{"compound": "FeB-type hafnium monosilicide (001) surface", "system": "slab thickness = 12.9 Å", "method": "LDA", "density of states within about 0.2 eV of the Fermi level [states/eV per atom]": 0.605}
{"compound": "PdCo₆AgIn₄", "space_group": "Pmm2, #25", "method": "SevenNet-0 (machine-learned potential)", "highest zone-centre vibration of the computed cell [cm⁻¹]": 242.7}
{"compound": "Li2SnN2", "space_group": "P-3m1", "method": "HSE06", "calculated smallest direct gap [eV]": 3.453}
{"compound": "Ir₂Co₃ (001) surface", "space_group": "Immm, #71", "system": "slab thickness = 6.5 Å", "method": "PBE", "density of states within about 0.2 eV of the Fermi level [states/eV per atom]": 1.619, "spin polarisation near the Fermi level [%]": -20.18, "largest spin moment on one atom [μB]": 1.760}
{"compound": "tungsten", "system": "neutral native W interstitial, supercell size: 32 atoms", "method": "PBEsol", "largest shift of a host atom [Å]": 0.544}
{"compound": "L10 CuPd", "space_group": "P4/mmm", "experiment": "CuPd (Pm-3m): volume = 13.34 Å³/atom (diffraction)", "method": "r2SCAN", "volume [Å³ per atom]": 13.3}
{"compound": "Cu2Al3", "space_group": "R-3m", "system": "(10-11) surface, 9.8 Å film", "method": "MACE-MPA-0 (machine-learned potential)", "surface energy [J/m²]": 0.96}
{"compound": "nickel (001) surface", "system": "slab thickness = 15.8 Å", "experiment": "Ni (Fm-3m): mean surface energy = 2.28 J/m² (solid-vapor surface)", "method": "PBEsol", "remark": "doubtful: it includes the strain energy of another functional's geometry", "surface energy [J/m²]": 2.60}
{"compound": "Ge2STe", "space_group": "Cm", "system": "Sb substituting for Ge (site 1 of 2), 1 in 18", "method": "PBE", "remark": "doubtful: it includes the strain energy of another functional's geometry", "substitution energy [eV]": 0.65}
{"compound": "tetragonal germanium(IV) sulfide (110) surface", "space_group": "I4̄2d, #122", "system": "slab thickness = 11.8 Å", "experiment": "bulk GeS2 (amorphous): optical gap = 3.2 eV (298 K, approximate)", "method": "PBEsol", "calculated band gap [eV]": 2.02}
{"compound": "Rh₅PtB₆", "space_group": "R32, #155", "system": "neutral native B interstitial, supercell size: 24 atoms", "method": "r2SCAN", "density of states within about 0.4 eV of the Fermi level [states/eV per atom]": 0.270}
{"compound": "GaAlNP", "space_group": "P3m1, #156", "method": "PET-MAD-S 1.6 (machine-learned potential)", "bulk modulus [GPa]": 110}
{"compound": "1T-niobium disulphide", "system": "neutral missing Nb atom, 27-atom supercell at +1% (0001) epitaxial strain", "method": "PBE+D3(BJ)", "density of states within about 0.4 eV of the Fermi level [states/eV per atom]": 0.387}
{"compound": "BaZnBO₃F", "space_group": "P6̄, #174", "system": "neutral missing F atom, supercell size: 28 atoms", "method": "PBE", "net spin moment of the cell [μB]": 1, "largest spin moment on one atom [μB]": 0.102}
{"compound": "ZrNbN2", "space_group": "P-6m2", "method": "PBEsol", "formation energy [eV per atom]": -1.62}
{"compound": "ordered Zr₀.₅Ti₀.₅N", "space_group": "R3̄m, #166", "system": "neutral native N interstitial, supercell size: 28 atoms", "method": "optB88-vdW", "density of states within about 0.4 eV of the Fermi level [states/eV per atom]": 0.350}
{"compound": "ordered MgAl₀.₇₅In₀.₂₅PO₅", "space_group": "P1, #1", "method": "PBEsol", "remark": "doubtful: the cell isn't fully relaxed", "hole mass (harmonic mean over directions) [m_e]": 4.591}
{"compound": "manganese chromite", "space_group": "Fd3̄m, #227", "system": "neutral missing Mn atom, supercell size: 28 atoms", "method": "PBE", "net spin moment of the cell [μB]": 7.001, "largest spin moment on one atom [μB]": 4.260}
{"compound": "aluminum nitride", "experiment": "band gap = 6.1 eV", "method": "PBEsol", "calculated band gap [eV]": 4.11}
{"compound": "CrB-type CaSi", "space_group": "Cmcm", "system": "(001) surface, 7.7 Å film", "method": "PBE+rVV10L", "work function [eV]": 3.52}
{"compound": "BiSb₃S₃Te₃", "space_group": "Cm, #8", "method": "PBE+D3(BJ)", "hole mass (harmonic mean over directions) [m_e]": 0.194}
{"compound": "In₂AlAsSb₂ (112̄0) surface", "space_group": "P3m1, #156", "system": "slab thickness = 9.0 Å", "method": "HSE03", "ionization energy [eV]": 5.14}
{"compound": "HfSTe", "space_group": "P6̄m2, #187", "method": "optB88-vdW", "density of states within about 0.4 eV of the Fermi level [states/eV per atom]": 0.509}
{"compound": "Al₂BAs₃ (112̄0) surface", "space_group": "P3m1, #156", "system": "slab thickness = 7.7 Å", "method": "SCAN", "remark": "doubtful: it includes the strain energy of another functional's geometry", "surface energy [J/m²]": 0.68}